DFT results

Q: What does GAM give for tetragonal Pu3Al in P4mm, No. 99 ((001) in-plane biaxial strain of +3.6%)?
A: The net magnetic moment μ is 0.00 μB per atom.

Q: What does LAK give for orthorhombic Fe3Pd5 in Cmmm, No. 65 (opposite spins on successive (100) layers)?
A: The net magnetic moment μ is 0.00 μB per atom.

Task: estimate the mBEEF result for rhombohedral CdLa2MnO6 in R-3, No. 148.
Answer: net magnetic moment μ 0.30 μB per atom

Q: What does DFT (r2SCAN) give for tetragonal Fe7Ni9 in I4/mmm, No. 139 (remark: not the ground state; doubtful)?
A: The net magnetic moment μ is 0.44 μB per atom.

Task: estimate the DFT-PBEsol result for an atomically thin sheet of AmOBr.
Answer: net magnetic moment μ 2.00 μB per atom

Task: estimate the DFT (r2SCAN) result for L10 FePt.
Answer: net magnetic moment μ 1.76 μB per atom
Measurements on it find a net moment of 1.7 μB/atom.

Task: estimate the PBEsol+SOC result for AmOCl in P4/nmm (+1.5% uniaxial strain along [110]).
Answer: net magnetic moment μ 1.89 μB per atom

Task: estimate the DFT-PBEsol result for RbCrS2 in C2/c.
Answer: net magnetic moment μ 0.00 μB per atom

Task: estimate the MVS result for Fe3B in I-42m (-3.6% biaxial strain in the (100) plane).
Answer: net magnetic moment μ 1.72 μB per atom

Q: What does DFT-PBEsol give for tetragonal FePd6Sb in P4/mmm, No. 123 ((001) in-plane biaxial strain of -1.5%)?
A: The net magnetic moment μ is 0.58 μB per atom.

Q: What does v2-sregTM give for cubic Mn3Si in Fm-3m, No. 225 (+1% uniaxial deformation along [111], cell otherwise fixed)?
A: The net magnetic moment μ is 0.75 μB per atom.

Q: What does DFT-PBEsol give for tetragonal spinel ZnV2O4 ((001) in-plane biaxial strain of +1%)?
A: The net magnetic moment μ is 0.00 μB per atom.

Q: What does PBEsol+SOC give for Cr4SnS8 in F-43m (spins up-up-down-down)?
A: The net magnetic moment μ is 0.00 μB per atom.

Q: What does PBEsol+SOC give for HfTa2TiO8 in P2/m?
A: The net magnetic moment μ is 0.12 μB per atom.

Task: estimate the PBEsol+U result for triclinic CuV2O6 in P-1, No. 2 (under uniaxial strain of +2% in the [001] direction).
Answer: net magnetic moment μ 0.11 μB per atom

Q: What does MS2 give for WCrIr6 in P4/mmm?
A: The net magnetic moment μ is 0.25 μB per atom.

Task: estimate the DFT-PBEsol result for tetragonal VCo4Ga3 in I4/mmm, No. 139.
Answer: net magnetic moment μ 0.28 μB per atom

Q: What does DFT (LDA) give for cubic VReFe4 in F-43m, No. 216 ((001) in-plane biaxial strain of -1%)?
A: The net magnetic moment μ is 0.48 μB per atom.

Task: estimate the DFT-PBEsol result for trigonal CoP2O6 in P-31m, No. 162 (remark: not the ground state).
Answer: net magnetic moment μ 0.33 μB per atom

Q: What does LDA (VWN) give for trigonal VSeTe in P3m1, No. 156?
A: The net magnetic moment μ is 0.27 μB per atom.

Task: estimate the DFT-PBEsol result for RuCo2NiGe2 in P3m1 (on the lattice of RuCo2NiSi2).
Answer: net magnetic moment μ 0.13 μB per atom

Q: What does DFT (r2SCAN) give for V2Hf2O7 in C2/m?
A: The net magnetic moment μ is 0.36 μB per atom.

Task: estimate the DFT (r2SCAN) result for orthorhombic AgNaMnTe2 in F222, No. 22.
Answer: net magnetic moment μ 0.00 μB per atom

Q: What does DFT-PBEsol give for hexagonal Mn3ZnC2 in P63/mmc, No. 194 (magnetic ordering: ferromagnetic)?
A: The net magnetic moment μ is 0.88 μB per atom.